Computed values

With r2SCAN+rVV10, we obtain for Mo2Se6Ta (space group No. 8) a theoretical band gap of 0.00 eV.

With rev-vdW-DF2, we obtain for a neutral C-on-S antisite (CS) in C3Hf8N3S2 (space group No. 164) (48-atom host supercell, chemical potentials taken from the elemental phases) (remark: doubtful: it includes the strain energy of another functional's geometry) a formation energy of 2.19 eV.

With DFT-r2SCAN, we obtain for a neutral O vacancy defect (VO) (site 4 of 4) in HfO6Pb2Ti (space group No. 8) (30-atom simulation cell) a mean outward shift of the defect site's first shell of neighbours of 0.048 Å and a largest shift of a host atom of 0.188 Å.

Calculations on the (110) surface of Fe5Pt4Pd (space group P4/mmm) (7.6 Å film) with DFT-r2SCAN yield a surface energy of 2.25 J/m².

With DFT-HSE06, we obtain for the (001) surface of MgYPd (space group Pnma) (8.6 Å film) a theoretical band gap of 0.00 eV.

With DFT-PBEsol, we obtain for a Na substitutional on Sr (NaSr) in Ca2Cu2Sr (space group No. 127) (1 out of 6) a density of states within about 0.4 eV of the Fermi level of 0.681 states/eV per atom.

With PET-OMAD-S (machine-learned potential), we obtain for Al2As3Ga3N2 (space group No. 160) an elastic constant C44 of 36.63 GPa, a Poisson's ratio (Hill average) of 0.325, a Vickers hardness (empirical estimate) of 5.421 GPa, a longitudinal speed of sound in a polycrystal of 5.338 km/s, a transverse speed of sound in a polycrystal of 2.717 km/s and an elastic Debye temperature of 348.4 K.

With DFT-PBEsol, we obtain for a film, in (110) orientation, of Mo3TaTi2 (~9 Å thick, outermost Ti replaced by W) a density of states within about 0.2 eV of the Fermi level of 0.865 states/eV per atom.

Calculations on CuSTeY(010) surface (space group No. 14) (7.4 Å thick film) with HISS+SOC yield a theoretical smallest direct gap of 1.746 eV.

With vdW-DF2, we obtain for AgInS2(100) surface (space group No. 33) (10.5 Å thick film) an ionization energy of 6.03 eV.

With DFT-HSE06, we obtain for a (100) film of ZrAgAl (about 11 Å thick, with Pd for the outermost Ag) a work function of 3.79 eV.

Calculations on the (0001) surface of HfSi2 (space group P6222) (11.3 Å film) with DFT-r2SCAN yield a surface energy of 1.86 J/m².

Calculations on neutral N at an interstitial site (N_i) in Pt9SbSn2 (space group No. 123) (24-atom simulation cell) with r2SCAN+SOC yield a density of states within about 0.4 eV of the Fermi level of 0.409 states/eV per atom.

With r2SCAN+rVV10, we obtain for P substituting for N (6-fold site) in Ba2VN3 (space group Cmcm) (1 in 18) a substitution energy of 0.92 eV.

Calculations on CdHg2S3(100) surface (space group No. 44) (6.2 Å thick film) with WC yield an electron affinity of 4.25 eV.

Calculations on Cr2Rh3Zn(110) surface (space group No. 123) (6.3 Å thick film) with DFT-PBEsol yield a magnetic moment of 0.80 μB per atom.

With DFT-HSE06, we obtain for a neutral native Te interstitial (Te_i) in SSe2Te2Zn5 (space group No. 8) (30-atom simulation cell) a theoretical widest gap near the Fermi level of 2.091 eV and a theoretical gap between filled and empty levels of 2.091 eV.

Calculations on AuNiTe4 (space group No. 10) with BEEF-vdW yield a density of states within about 0.4 eV of the Fermi level of 0.539 states/eV per atom.

Calculations on Ba12Sr3P2Te13 (space group Fmm2) (close pair) with DFT (LDA) (remark: doubtful: the moment doesn't fit the electron count, so bands are partly filled on this k-mesh) yield a net spin moment of the cell of 1.034 μB and a largest spin moment on one atom of 0.640 μB.

With DFT-r2SCAN, we obtain for Co3Ir3Mo2 (space group No. 6) a density of states within about 0.4 eV of the Fermi level of 0.580 states/eV per atom, a spin polarisation near the Fermi level of 5.08 % and a largest spin moment on one atom of 1.437 μB.

Calculations on a neutral Te-on-Se antisite (TeSe) (site 2 of 3) in Hf4S3Se3Te2 (space group No. 1) (24-atom simulation cell) with v2-sregTM yield a density of states within about 0.4 eV of the Fermi level of 0.196 states/eV per atom.

With DFT-PBEsol, we obtain for AsIn4N2Sb (space group No. 25) a density of states within about 0.4 eV of the Fermi level of 0.259 states/eV per atom.

As measured, S2Si (I-42d) has a volume of 21.34 Å³/atom (diffraction). Calculations on CdI2-type S2Si with rVV10 yield a volume of 18.7 Å³ per atom.

With DFT-HSE06, we obtain for the (010) surface of Mg2CdZnO4 (space group Cm) (6.7 Å film) a surface energy of 1.07 J/m².